Calculated properties

With PBEsol, we obtain for a sheet of CrGeTe3 an ionisation energy of 4.87 eV. Calculations on a sheet of MoSe2 (molybdenum(IV) selenide) with HSE06@PBE yield an ionisation energy of 5.42 eV. With PBE, we obtain for GeSiC2 (#156) a directional harmonic mean hole mass ⟨1/mh*⟩⁻¹ of 0.525 m_0. With PBE, we obtain for BaSrTi2O6 (Fm-3m) (-4.5% biaxial strain in the (001) plane, other dimensions held) a strain energy per atom of 75.38 meV atom⁻¹ and a mean in-plane stress (negative in compression) of -23.79 GPa. With GLLB-SC, we obtain for MgGeO3 (magnesium metagermanate) (#12) (+3% biaxial strain parallel to (001)) (remark: doubtful) a directional harmonic mean hole mass ⟨1/mh*⟩⁻¹ of 1.618 m_0. Calculations on SiO2 (P6222) with SevenNet-0 (machine-learned potential) yield an energy relative to the C2 phase of -27.71 meV atom⁻¹. With LDA, we obtain for TaWCrP3 (#156) a mean atomic volume of 13.7 Å³/atom. With PBEsol, we obtain for a sheet of NbSe2 (niobium(IV) selenide) (remark: without LO-TO splitting) a highest Γ-point phonon frequency of 295 cm⁻¹. Calculations on wurtzite gallium monoarsenide with PET-OMat-S (machine-learned potential) yield a lowest optical phonon frequency at Γ (imaginary shown as negative) of 52.38 cm⁻¹. Experimentally, CrCl3 (R-3) has an ordered moment of 2.86 μB (for Cr, at 5.5 K, by neutron diffraction, on a single crystal). Calculations on rhombohedral chromic chloride (#148) (-2.25% strain along the [11-20] axis, no transverse cell relaxation) with r2SCAN+rVV10 yield a maximum local spin moment of 2.687 μ_B, a strain energy per atom of 2.764 meV atom⁻¹ and a σ_uniaxial (tensile > 0) of -1.838 GPa. With CHGNet 0.3.0 (machine-learned potential), we obtain for Li2ZnCdP2 (#115) (+1% uniaxial strain parallel to [100]) a strain energy per atom of 0.176 meV atom⁻¹ and a σ_uniaxial (tensile > 0) of 0.385 GPa. Calculations on In2Ga2As3Sb (#6) with PET-MAD-S 1.6 (machine-learned potential) yield a lowest optical phonon frequency at Γ (imaginary shown as negative) of 46.78 cm⁻¹. With PBEsol, we obtain for SnGe (#156) (-3.6% strain along the [0001] axis, no transverse cell relaxation) a mean NN distance of 2.571 Å, a shortest Ge–neighbor distance in the first coordination shell of 2.455 Å and a longest center-to-vertex distance in the Ge coordination polyhedron of 2.619 Å. With PET-OMAD-S (machine-learned potential), we obtain for Mo2STe3 (P-3m1) (remark: doubtful: it includes the strain energy of another functional's geometry) an E_form of -0.39 eV per atom. With PBEsol, we obtain for Sn2PbSi (#115) an E_form of 0.22 eV per atom. Calculations on ErVC2 (#166) with SevenNet-0 (machine-learned potential) yield a bulk elastic modulus of 194 GPa. With MACE-MPA-0 (machine-learned potential), we obtain for FeCoNi2 (#25) an E_form of -0.06 eV per atom. Measurements on Mn (I-43m) find a density of 7.42 g/cm³ (from specific gravity). Calculations on Mn (Fm-3m) with PBE (remark: doubtful) yield a lattice parameter a of 3.508 Å, a D_calc of 8.450 g/cm³, a mean NN distance of 2.481 Å, a shortest Mn–neighbor distance in the first coordination shell of 2.481 Å and a longest center-to-vertex distance in the Mn coordination polyhedron of 2.481 Å. With PBE+U, we obtain for HgV2P2O10 (#43) a magnetization M of 0.13 Bohr magnetons per atom. Calculations on a sheet of H2MnO2 (+2% biaxial strain in its plane) with PBEsol yield an ionisation energy of 1.83 eV. Calculations on a sheet of WMoS4 with PBEsol+SOC yield an ionisation energy of 5.69 eV. Calculations on LaMnSn2 (#63) with PBE yield a maximum local spin moment of 3.150 μ_B. With PET-MAD-S 1.6 (machine-learned potential), we obtain for In2GaAs3 (I-4m2) an E_form of -0.38 eV per atom. Calculations on rock-salt magnesium monoxide (+3% biaxial (111) strain at constant perpendicular cell length) with CHGNet 0.3.0 (machine-learned potential) yield a strain energy per atom of 17.10 meV atom⁻¹ and a mean in-plane stress (negative in compression) of 8.937 GPa.